Simulation summary

With r2SCAN, we obtain for Ti₂HfSb in Cmcm a shear modulus of elasticity of 41 GPa and an elastic modulus (E) of 111 GPa.
With TASK, we obtain for Sr3Si9B36C in R3m a calculated difference between the minimum direct gap and the fundamental gap with the TASK functional of 0.25 eV.
With r2SCAN, we obtain for NbCaO₃ in Pnma an electrical resistivity due to phonon scattering at 300 K in the direction of highest conductivity (r²SCAN plus any spin-orbit coupling correction) of 20.77 uOhm cm.
With r2SCAN+U, we obtain for tapiolite-(Mn) (Ta₂MnO₆) a bulk modulus K of 196 GPa.
With r2SCAN, we obtain for Pt₅Ca in P6/mmm an atomic volume of 18.1 Å³ per atom.
Calculations on Ti₁₂K₂O₂₅ in P1 with GW (G0W0@r2SCAN) yield a calculated E_g of 4.78 eV.
With r2SCAN, we obtain for chalcopyrite NaPN₂ in I4̄2d a calculated minimum direct energy gap of 5.43 eV.
Calculations on MgAg₂GeTe₄(103) surface in I4̄ with r2SCAN yield a surface energy σ of 0.36 J/m2.
With r2SCAN, we obtain for Be₂ZnSe₃(010) surface in Cc a surface energy σ of 0.49 J/m2.
With linear response in r2SCAN, we obtain for FeNb₈ in Fmmm an EPC constant λ of 0.72.
Calculations on RhLa₂ in R3̄m with r2SCAN yield a density of 6.54 g/cc, an E_hull (compound itself excluded from the hull) of 15 meV per atom, an atomisation energy per atom of 5.03 eV/atom and a N(E_F) of 0.91 per eV per atom.
With r2SCAN, we obtain for the (101) surface of Na2ZnS2 in Ibam a surface energy σ of 0.44 J/m2.
With r2SCAN+rVV10, we obtain for Sb₃O₄Cl in P2/c a magnetic moment of 0.00 Bohr magnetons per atom.
With r2SCAN, we obtain for Al₁₁Se₁₆(001) surface in P4̄m2 an electron work function of 3.92 eV.
Calculations on CuPdHf₄(001) surface in Cmmm with r2SCAN yield a surface energy σ of 2.01 J/m2.
With r2SCAN+rVV10, we obtain for AlMgCsF₆ in Imma a density of 3.96 g/cc, an E_hull (compound itself excluded from the hull) of -43 meV per atom and an atomisation energy per atom of 5.10 eV/atom.
Calculations on Th₄BS₃ in Cmmm with r2SCAN yield an E_form of -1.66 eV/atom.
Calculations on the (001) surface of KDySe4 in P4/nbm with r2SCAN+rVV10 (remark: may be polar) yield a surface energy σ of 0.86 J/m2.
Calculations on AgLa₃GeS₇ in P6₃ with HSE06 yield a smallest HSE06 direct gap between the first and second conduction bands near the band edge (up to 5 eV) of 0.37 eV.
Calculations on ScAsS in P21/m with r2SCAN yield a magnetic moment of 0.00 Bohr magnetons per atom.
With r2SCAN, we obtain for Pd₂B in Pnnm a bulk modulus K of 185 GPa.
Calculations on Cu₃Pd₂Tb(213̄1) surface in P6/mmm with r2SCAN yield a surface energy σ of 1.58 J/m2.
Calculations on Ba2ScO4 in I4/mmm with r2SCAN yield a calculated E_g of 0.00 eV.
With HSE06, we obtain for Ga₄Y₂Ba₆O₁₅ in P2/c a calculated E_g of 5.38 eV.
With the Boltzmann equation for a metal (r2SCAN, scaled by Ziman's formula, with PBEsol's spin-orbit correction), we obtain for Sc₃Sb₂Se in Immm a Ziman resistivity ρ_e-ph at T = 77 K (r²SCAN plus SOC correction, if any) of 3.47 uOhm cm.
Calculations on InOBr in Pmmn (temperature: 300) with HSE06+D3 yield a lattice thermal conductivity along the most conductive direction at 300 K from the Boltzmann transport equation with HSE06 of 7.32 W m⁻¹ K⁻¹, an average isotopically pure lattice thermal conductivity at 300 K (BTE, HSE06) of 5.14 W m⁻¹ K⁻¹, a 4ph share of the total scattering rate of heat-carrying phonons at 300 K (HSE06 phonon BTE) of 21.8 %, a phonon mean free path at 50% cumulative lattice thermal conductivity at 300 K (BTE, HSE06) of 14.7 nm, a κ_ph(300 K) along a from HSE06 Boltzmann transport calculations of 7.32 W m⁻¹ K⁻¹ and a κ_L along b at 300 K (BTE, HSE06) of 7.24 W m⁻¹ K⁻¹.
With HSE06, we obtain for Ga₃CuAs₂Se₂ in P4̄m2 a calculated minimum direct energy gap of 1.04 eV.
With r2SCAN, we obtain for In₂GeS in I4̄2d a κ_ph,a (300 K, r2SCAN BTE) of 8.15 W m⁻¹ K⁻¹, a lattice thermal conductivity along the b axis at 300 K (BTE, r2SCAN) of 8.15 W m⁻¹ K⁻¹, a κ_ph ∥ c (300 K, BTE, r2SCAN) of 7.85 W m⁻¹ K⁻¹, a mean free path above which phonons carry half of the heat at 300 K (Boltzmann transport, r²SCAN) of 120.6 nm, a lattice contribution to the thermal conductivity at 300 K (directional average, single isotope per element, r2SCAN + BTE) of 8.15 W m⁻¹ K⁻¹ and a 4-phonon to total scattering rate ratio for heat-carrying modes (phonon BTE, r2SCAN, 300 K) of 19.7 %.
With r2SCAN, we obtain for Al₂MgSiN₄ in Pmn2₁ a shear modulus of elasticity of 123 GPa and an elastic modulus (E) of 306 GPa.
Calculations on Heusler MnRh₂Ge in Fm3̄m with phonons alone in PBEsol, with the spins held in order, at 300 K yield a phonon-limited electron mean free path at 300 K of 7.9 nm and an intrinsic (phonon-limited) resistivity ρ at 300 K of 23.58 uOhm cm.
Calculations on ZrSiTe in P4/nmm with the Boltzmann equation for a metal (on r2SCAN's electron-phonon coupling, with PBEsol's spin-orbit correction) yield a ρ(300 K) for 8 nm × 8 nm wire (r2SCAN, SOC-corrected where applicable) of 42.4 uOhm cm, a Drude relaxation time at 300 K (r2SCAN, with any spin-orbit correction) of 23.2 fs, an electrical resistivity anisotropy ratio (max/min) of 13.29 and a phonon-limited resistivity along the most conductive direction at 300 K of 16.89 uOhm cm.
Measurements on SiSe2 (Ibam) find a volume of 28.25 Å³/atom (diffraction). Calculations on SiSe₂ in P3̄m1 with HSE06+D3 yield an atomic volume of 20.1 Å³ per atom.